When RbNdF4 [R-3m] is calculated with r2SCAN+U, the volume is 18.4 Å³/atom.
When Rb3CuZn2Mo4O16 [I-42d] is calculated with r2SCAN, the volume is 16.2 Å³/atom.
When NiIrP6 [Pn-3] is calculated with r2SCAN, the volume is 15.6 Å³/atom.
We ran r2SCAN+U on AlWO4 [C2/m] and found that its volume is 9.9 Å³/atom. In the lab, it shows a volume of 9.78 Å³/atom (diffraction).
When Fe2AsSe3 [P2_1/c] is calculated with r2SCAN, the volume is 16.3 Å³/atom.
When ThFe4P2 [P42/mnm] is calculated with r2SCAN, the volume is 14.5 Å³/atom.
We ran r2SCAN on NaNbO2 [P6_3/mmc] and found that its volume is 10.9 Å³/atom. Experimentally, it has a volume of 11.01 Å³/atom (diffraction).
When BaSrGeO4 [Pnma] is calculated with r2SCAN, the volume is 16.8 Å³/atom.